Simulation summary

* delafossite ScCuO₂ (R3̄m), at p = 6 GPa: PBEsol volume change -3.875 %
* ZnSe (R3m), (0001) in-plane biaxial strain of +0.5%: Stillinger-Weber (force field) energy difference ΔE with respect to the unstrained lattice 0.396 meV/atom, mean in-plane stress (negative in compression) 0.560 GPa
* NbW2Mo2 (Fmmm), +2% uniaxial strain along [100], other dimensions held: PBE nearest-neighbor distance averaged over all atoms 2.758 Å, distance from tungsten to the closest atom in its first coordination shell 2.752 Å, d_max from W to its first coordination shell 3.255 Å
* In₅Sn (R32), (0001) in-plane biaxial strain of +1%: SevenNet-l3i5 (machine-learned potential) (remark: doubtful: it relaxed to a cell whose proportions differ from the given one's by over 8%) energy difference ΔE with respect to the unstrained lattice 0.466 meV/atom, mean in-plane stress (negative in compression) 0.241 GPa
* C40 CrSi₂, at p = 1.5 GPa: PET-OMat-S+D3(BJ) (machine-learned potential) lowest optical phonon frequency at Γ (imaginary shown as negative) 217.7 cm^-1
* ScInS₂Se (P2/m): PBEsol heat of formation -0.99 eV/atom
* Ga2AlN3 (Cc), -3% biaxial strain in the (001) plane, other dimensions held: PBE0@PBE theoretical minimum direct band gap 4.652 eV [experiment: Ga2AlN3 (alloy, P63mc): band gap 4.09 eV (film, photoluminescence peak)]
* Sc3AlN4 (C2/m), -2.4% biaxial strain in the (001) plane: HSE06 theoretical minimum direct band gap 2.526 eV
* Ta₄C (Pm3̄m): MACE-MPA-0 (machine-learned potential) (remark: without LO-TO splitting) highest-frequency Γ mode without LO–TO splitting 538 cm^-1
* Fe₃Si (Pm3̄n): PBE (remark: doubtful) D(E) averaged from about 0.2 eV below to about 0.2 eV above EF 0.785 states/eV per atom
* AgInSTe (P1): PBE heat of formation -0.33 eV/atom
* Hf2GeSiTe2 (P-4m2): PET-MAD-S 1.6 (machine-learned potential) (remark: doubtful: it relaxed to a cell whose proportions differ from the given one's by over 8%) K0 39 GPa
* Li₂Pt₅Zn₅ (Cmm2): PBEsol d_max from Pt to its first coordination shell 3.216 Å
* Au₄PF (P4̄3m): PBEsol volumetric mass density 10.59 g/cc, nearest-neighbor distance averaged over all atoms 2.201 Å, a-axis length 5.084 Å, ⟨d⟩ from the P site to its 4 NNs 2.201 Å
* SiO₂ (P6₂22), +0.5% uniaxial strain parallel to [0001]: Vashishta (force field) energy difference ΔE with respect to the unstrained lattice 0.057 meV/atom, uniaxial stress σ (positive in tension) 0.297 GPa
* HfMoN₂ (P3̄m1), P3̄m1-type order, 8% pairs of dissimilar atoms: SCAN (remark: doubtful: it includes the strain energy of another functional's geometry) energy relative to the ordered P3m1 structure 11.50 meV/atom
* Co3NiSi8 (Pm-3m): PET-OMat-S (machine-learned potential) V/N 12.8 Å^3/atom
* Ta₂W₂MoS₁₀, two-dimensional structure: PBEsol work function φ 5.80 eV
* SnSi₂CGe₂ (I4̄m2): PBEsol (remark: doubtful) D(E) averaged from about 0.2 eV below to about 0.2 eV above EF 0.318 states/eV per atom
* diamond (C), (001) in-plane biaxial strain of -0.5%: PET-MAD-S 1.6 (machine-learned potential) V/N 5.6 Å^3/atom [experiment: unstrained C (Fd-3m): volume 5.67 Å³/atom (323 K, diffraction)]
* rocksalt InN, +1.5% [110]/[001] shear strain: WC density of states at the Fermi energy 0.005 states/eV per atom
* In3CrMn2O9 (Cmcm): r2SCAN largest local spin magnetic moment μ_spin 4.000 μ_B
* Fe₂PdPt₃Ni₂ (Cmmm): SevenNet-0 (machine-learned potential) K0 160 GPa
* zincblende AlN: PBE E − EWZ 21.43 meV/atom
* Mn₆InGaC₂ (P4/mmm), (001) in-plane biaxial strain of +3%: MACE-MPA-0 (machine-learned potential) energy difference ΔE with respect to the unstrained lattice 19.00 meV/atom, mean in-plane stress (negative in compression) 7.852 GPa
* Ga5As2Sb3 (R3m), -1% biaxial strain in the (0001) plane: PBEsol a-axis length 4.161 Å, c 51.62 Å, volumetric mass density 5.558 g/cc, nearest-neighbor distance averaged over all atoms 2.528 Å, distance from antimony to the closest atom in its first coordination shell 2.588 Å, d_max from Sb to its first coordination shell 2.654 Å
* TiVI₆ (P3̄1m), +0.5% uniaxial strain parallel to [0001]: PBE+D3(BJ) mean transverse normal strain -0.072 %
* Fe₂CoNi (P2/m), (100) in-plane biaxial strain of -2.4%: LDA net magnetic moment μ 1.84 μ_B/atom
* SnP (I4mm): PBEsol heat of formation -0.07 eV/atom
* nitratine (NaNO₃), (0001) in-plane biaxial strain of -0.75%: PBEsol V/N 12.3 Å^3/atom [experiment: unstrained NaNO3 (R-3c): volume 12.28 Å³/atom (diffraction)]
* Al₄TeSe₂S, two-dimensional structure, in-plane εxx = εyy = +3%: HSE06@PBE (remark: doubtful) ionisation energy 6.12 eV
* beta-AuCd, (001) in-plane biaxial strain of +0.8%: PBEsol V/N 18.3 Å^3/atom [experiment: unstrained AuCd (Pm-3m): volume 18.30 Å³/atom (diffraction)]